DFT results

We ran r2SCAN on WV6Ge (space group Amm2, no. 38) and found that its V/N is 13.6 Å3/atom.
When C7H12N2O3 (space group P-1) is calculated with r²SCAN+rVV10, the V/N is 8.3 Å3/atom. Experimentally, it has a volume of 8.86 Å³/atom (173 K, diffraction).
When Ni2Ca3Si2 (space group Pbcm, no. 57) is calculated with r2SCAN, the V/N is 19.8 Å3/atom.
We ran r2SCAN on Al2RhLi (space group Fm-3m, no. 225) and found that its V/N is 13.4 Å3/atom. When Al2RhLi (Fm-3m) is measured, the volume is 13.35 Å³/atom (diffraction).
We ran r²SCAN+rVV10 on C18H32Cl2N2O4 (space group P-1, no. 2) and found that its V/N is 8.5 Å3/atom.
We ran r2SCAN on Bi2CuTi6 (space group P-62m, no. 189) and found that its V/N is 18.6 Å3/atom.
When C6H10N20O6 (space group P-1, no. 2) is calculated with r²SCAN+rVV10, the V/N is 9.5 Å3/atom. As measured, it has a volume of 9.89 Å³/atom (173 K, diffraction).
When Ga16Pt9Ba2 (space group Immm, no. 71) is calculated with r2SCAN, the V/N is 17.9 Å3/atom.
When Bi4RhNiLa2 (space group P-4m2, no. 115) is calculated with r²SCAN+rVV10, the V/N is 26.3 Å3/atom.
When tetragonal CrRbF3 perovskite (space group I4/mcm, no. 140) is calculated with r²SCAN+U, the V/N is 15.3 Å3/atom.
We ran r2SCAN on RhTa2C (space group R-3m, no. 166) and found that its V/N is 13.8 Å3/atom.
We ran r2SCAN on SnV8 (space group I4/mmm, no. 139) and found that its V/N is 14.2 Å3/atom.
When YPb2SbO6 (space group C2/m, no. 12) is calculated with r2SCAN, the V/N is 14.3 Å3/atom. Experimentally, YPb2SbO6 (C2/c) has a volume of 14.33 Å³/atom (300 K, diffraction).
When MoTaZn2O6 (space group P21/m, no. 11) is calculated with r²SCAN+U, the V/N is 10.9 Å3/atom.
When SnAs2Se4 (space group R-3m) is calculated with r²SCAN+rVV10, the V/N is 24.0 Å3/atom.
When GaW5Ta6 (space group Immm, no. 71) is calculated with r2SCAN, the V/N is 16.8 Å3/atom.